Task: estimate the r2SCAN meta-GGA result for orthorhombic Cr2B3 (Cmcm, no. 63).
Answer: energy of formation -0.4 eV per atom

Task: estimate the r2SCAN+rVV10 result for rhombohedral Co2Ge3Te3 (R-3, no. 148).
Answer: mean electron mass 0.76 electron masses

Task: estimate the HSE06 hybrid DFT result for orthorhombic Hg2SnSe4 (Pmn2_1, no. 31).
Answer: volume 30 Å³ per atom
In experiments on Hg2SnSe4 (I-4), the volume is 27.55 Å³/atom (diffraction).

Task: estimate the r2SCAN, of the electrons alone, at long wavelengths result for tetragonal SrBi2Al2O7 (I4/mmm, no. 139).
Answer: refractive index 2.348 and birefringence 0.245

Q: What does r2SCAN meta-GGA give for cubic Cs3HTe (Pm-3m, no. 221)?
A: The density is 4.26 g/cm³, the energy above competing phases is 9 meV/atom and the cohesive energy is 2.19 eV/atom.

Q: What does r2SCAN, from the optical spectrum give for AgPt3O6 (Cmmm)?
A: The plasma energy of the free electrons is 2.45 eV.

Task: estimate the r2SCAN meta-GGA result for rhombohedral sodium niobium oxide (R3m, no. 160).
Answer: electronic permittivity 4.74, lowest optical vibration 92 cm⁻¹, highest vibration at Γ, with the longitudinal shift 882 cm⁻¹ and frequency of Na in step with its own copies 133 cm⁻¹

Q: What does DFT (PBEsol) give for cubic CaPd6Pb (Fm-3m, no. 225)?
A: The net moment is 0.0 μB per atom.

Q: What does HSE06 hybrid DFT give for tetragonal HgTh2N2S2 (P4_2/nmc, no. 137)?
A: The energy of formation is -1.5 eV per atom.

Q: What does r2SCAN+rVV10 give for orthorhombic Ba2TiS4 (Pnma, no. 62) (remark: without LO-TO splitting)?
A: The top optical phonon is 494 cm⁻¹.

Task: estimate the r2SCAN meta-GGA result for chalcopyrite copper gallium selenide.
Answer: net moment 0.0 μB per atom

Task: estimate the r2SCAN meta-GGA result for tetragonal GdIr4B4 (P4_2/n, no. 86) (remark: the magnetic order is undecided).
Answer: net moment 0.0 μB per atom